[HSE06+D3(BJ)] rhombohedral ZrSHCl (R3m), -2.4% uniaxial strain parallel to [1-100]: computed minimum vertical band gap = 3.015 eV, energy relative to the unstrained structure = 5.507 meV per atom, uniaxial tensile stress (negative in compression) = -4.627 GPa
[DD-r2SCANH] Mg2SnSe4 (I-42m), on the lattice of Mg2GeSe4: computed minimum vertical band gap = 3.259 eV
[evGW0@r2SCAN] cinnabar (mercuric sulfide): computed minimum vertical band gap = 2.544 eV; vs expt.: band gap = 2.27 eV (roughly, an optical gap, at an unstated temperature)
[DFT-HSE06] rhombohedral B7NSb6 (R3): computed minimum vertical band gap = 2.280 eV
[DD-PBE0] Li2TlGaTe4 (I-4): computed minimum vertical band gap = 1.705 eV
[DFT-HSE06] Tl2GaAl2N5 (I-4m2): computed minimum vertical band gap = 0.967 eV
[B3LYP] tetragonal AgCuTlInSe4 (I-4): computed minimum vertical band gap = 0.375 eV
[RS-DDH] monoclinic CaGeBr4 (C2/m), same cell size and shape as CaGeCl4: computed minimum vertical band gap = 3.799 eV
[DD-RSH-CAM] zincblende zinc telluride, -1.2% uniaxial strain parallel to [001]: computed minimum vertical band gap = 2.389 eV; vs expt.: unstrained ZnTe (cubic, F-43m): band gap = 2.26 eV (300 K)
[DFT-HSE06] orthorhombic Cd2Zn3S3Se2 (Imm2), (010) plane strained biaxially by +2%: computed minimum vertical band gap = 2.094 eV
[DFT-HSE06] rhombohedral K2ZnGeCl6 (R3): computed minimum vertical band gap = 4.893 eV
[BLYP] monoclinic KNaIn2Br4 (P2/m): computed minimum vertical band gap = 2.512 eV
[B3PW91] tetragonal Sr2CdO3 (I4/mmm): computed minimum vertical band gap = 3.548 eV
[DFT-HSE06] monoclinic HfPt4S10 (C2/m), same cell size and shape as HfSn4S10: computed minimum vertical band gap = 1.889 eV
[DD-RSH-CAM] orthorhombic KRb3Pd2H4 (Amm2), -2.4% uniaxial strain parallel to [010]: computed minimum vertical band gap = 2.628 eV
[GW (G0W0 from LDA)] trigonal GeSi2 (P-3m1), (0001)-plane biaxial strain: +3%, cell clamped out of plane: computed minimum vertical band gap = 0.918 eV